Calculated properties

BiNbO$_4$ (space group #36) by GGA-PBEsol -> volume 14 Å³ per atom [measured: BiNbO4 (P-1): volume 13.55 Å³/atom (diffraction)]
In4PN2Sb (space group I-4) by GGA-PBEsol -> energy of formation 0.1 eV per atom
AgScS2 (space group I-42d) by HSE12s -> theoretical band gap 3.0 eV
TaNbB3 (space group Amm2), 1 + 1 superlattice by r²SCAN -> density 10.15 g/cm³, mean distance to the nearest neighbour 2.046 Å, lattice constant a 3.121 Å, lattice constant b 3.302 Å, lattice constant c 19.45 Å, mean distance from Nb to its 7 nearest neighbours 2.422 Å
HfZrNi2Au2Si4 (space group P-4m2), 1 + 1 superlattice by HSE -> energy of formation -0.5 eV per atom
MgGeSbAs (space group #24), 1 + 1 superlattice by GLLB-SC -> theoretical band gap 1.0 eV
CuIrAl$_4$ (space group #59), 2 + 2 superlattice by LDA -> density of states within about 0.4 eV of the Fermi level 0.399 states/eV per atom
Ta2Nb2FePt (space group Cmme), 1 + 1 superlattice by HISS+SOC -> theoretical band gap 0.0 eV